MACE-MPA-0+D3(BJ) (machine-learned potential) gives orthorhombic ZrPtSi (Pnma) a V/N of 16.1 Å^3/atom. Measurements on it find a volume of 16.17 Å³/atom (295 K, diffraction).
DFT-PBE predicts that a neutral As vacancy in In2Ga2P3As (Pmm2) (32-atom cell) (remark: doubtful: the moment doesn't fit the electron count, so bands are partly filled on this k-mesh) has a total spin magnetic moment of the cell of 0.831 μ_B and a largest atomic spin magnetic moment of 0.066 μ_B.
MACE-MPA-0 (machine-learned potential) gives a neutral O vacancy (site 3 of 4) in CdCu3O4 (P3m1) (32-atom cell, from the pure elements) a defect formation enthalpy ΔHf of 1.24 eV.
DFT-PBE predicts that D03 Fe₃Co (Fm3̄m) has a νH of 0.286, a longitudinal wave velocity of the polycrystalline aggregate of 6.221 km/s, a polycrystalline shear wave velocity of 3.404 km/s and a Debye temperature from elastic constants of 500.5 K.
DFT-PBEsol predicts that an isolated sheet of Sb₂SSeTe (remark: doubtful) has an ionization energy of 5.85 eV.
DFT-PBEsol gives orthorhombic Ti₃Ni₃CdSi₂ (Amm2) (remark: doubtful: the cell and its end members may not have kept one structure) a ΔE_mix vs. P6̄2m TiNiCd and P6̄2m TiNiSi of 7.106 meV/atom.
PET-OMat-S+D3(BJ) (machine-learned potential) predicts that the (001) surface of monoclinic HfO2 (P21/c) (10.5 Å film) (remark: doubtful: the cells may differ in a second way, such as a distortion that only some of them made, so their differences needn't come from the stated change) has a surface energy per unit area of 1.79 J/m^2.
DFT (r2SCAN) predicts that the (001) surface plane of monoclinic HfSnO₄ (P2₁/m) (13.6 Å thick) has a calculated Eg (direct) of 2.775 eV.
MACE-MPA-0 (machine-learned potential) predicts that the (001) surface plane of B20 MnSi (9.0 Å thick) has a surface energy per unit area of 1.97 J/m^2.
rev-vdW-DF2 gives the (100) surface plane of TiSi2-type TiGe₂ (3.7 Å thick) (remark: doubtful: it includes the strain energy of another functional's geometry) a surface energy per unit area of 1.64 J/m^2.
HSE06@PBE predicts that the (001) surface plane of c-Si (9.6 Å film with H-terminated surfaces) has an ionization energy of 5.49 eV.
optB88-vdW predicts that the (010) surface plane of monoclinic GaAl₂P₃ (Cc) (17.5 Å thick) has an ionization energy of 5.57 eV.
DFT-PBE predicts that the (112̄0) surface plane of rhombohedral CaGa₂As₂ (R3̄m) (4.0 Å thick) has a surface energy per unit area of 0.55 J/m^2.
DFT (LDA) predicts that the (112̄0) surface plane of rhombohedral ScCdInO₄ (R3m) (6.8 Å thick) has an electron affinity χ of 4.27 eV.
DFT (r2SCAN) predicts that a neutral S interstitial in galena (PbS) (Fm-3m) (32-atom cell, Pb-rich) (remark: doubtful: it includes the strain energy of another functional's geometry) has a defect formation enthalpy ΔHf of 2.98 eV.
PET-MAD-S 1.6+D3(BJ) (machine-learned potential) predicts that TiSn4S10 (C2/m) has a bulk modulus B of 38 GPa.
DFT-PBE predicts that the (100) surface plane of tetragonal Co₂NiAl (I4/mmm) (3.6 Å thick) has an E_vac − EF of 4.47 eV.
DFT-PBEsol gives trigonal InGaNAs (P3m1) a V/N of 18.8 Å^3/atom.
DFT-PBEsol predicts that neutral Li in an interstitial position (Liᵢ) in alpha-Ga₂O₃ (Ga-rich environment, 40 atoms per supercell) (remark: doubtful: it includes the strain energy of another functional's geometry) has a defect formation enthalpy ΔHf of 1.30 eV.
DFT (LDA) gives Si substituting for Sb in Ga2Al2SbAs3 (P-4m2) (1 in 4) (remark: doubtful) a total spin magnetic moment of the cell of 0.256 μ_B and a largest atomic spin magnetic moment of 0.116 μ_B.
DFT-PBE gives the (110) surface plane of tetragonal WSi₂ (I4/mmm) (9.1 Å thick) a surface energy per unit area of 2.25 J/m^2.
DFT-PBE gives Si substituting for As (SiAs) in cubic ordered Al₀.₇₅In₀.₂₅As (P4̄3m) (site fraction 1/16) an a of 5.839 Å, a mean distance between the dopant and its 4 nearest neighbours of 2.481 Å and a change in average atomic volume of 0.051 %.
DFT (LDA) predicts that a slab cut parallel to the (100) plane of ordered PtGe₀.₅Si₀.₅ (≈7-Å-thick layer with the outermost Ge substituted by Sn, indices in the ordered crystal's lattice basis) has an electronic density of states near the Fermi level (within about 0.2 eV) of 0.388 states/eV per atom.
DFT (r2SCAN) gives Sn substituting for Ge in MgCoGeO4 (Imma) (1 in 4) (remark: doubtful: it includes the strain energy of another functional's geometry) a ΔE_sub of 0.31 eV.
rev-vdW-DF2 gives monoclinic WSSe (C2/m) a calculated Eg (direct) of 1.378 eV. Measurements on WSSe (alloy, P63/mmc) find an optical gap of 1.77 eV (1 layer, micro-photoluminescence peak).
DFT-PBE predicts that CuPt-ordered InGaSb2 (R3m) (remark: doubtful: it includes the strain energy of another functional's geometry) has a formation energy of -0.08 eV atom⁻¹.
DFT (LDA) predicts that trigonal ZnSiN₂ (P3m1) has a calculated width of the largest electronic gap close to EF of 0.816 eV and a calculated HOMO-LUMO energy gap ΔEHL of 0.816 eV.
PBE+D3(BJ) gives Ga3Se2S (Cm) a formation energy of -0.62 eV atom⁻¹.
PBE+D3(BJ) predicts that In9AlGa2As12 (Cm) has a formation energy of -0.19 eV atom⁻¹.
CHGNet 0.3.0+D3(BJ) (machine-learned potential) predicts that the (112̄0) surface plane of trigonal ordered Cd₀.₅Zn₀.₅S (P3m1) (4.0 Å thick) has a surface energy per unit area of 0.42 J/m^2.
DFT-PBE predicts that Ti substituting for Nb (TiNb) in tetragonal NbC (I4/mmm) (1-in-16 doping, with +0.75% equibiaxial strain parallel to (001)) has an electronic density of states near the Fermi level (within about 0.4 eV) of 0.374 states/eV per atom.
DFT (r2SCAN) gives a neutral In vacancy (VIn) in rhombohedral ordered ScIn₀.₅Al₀.₅O₃ (R3) (calculated in a cell of 40 atoms) a mean outward NN displacement Δr around the defect of 0.153 Å and a largest displacement of a host atom of 0.325 Å.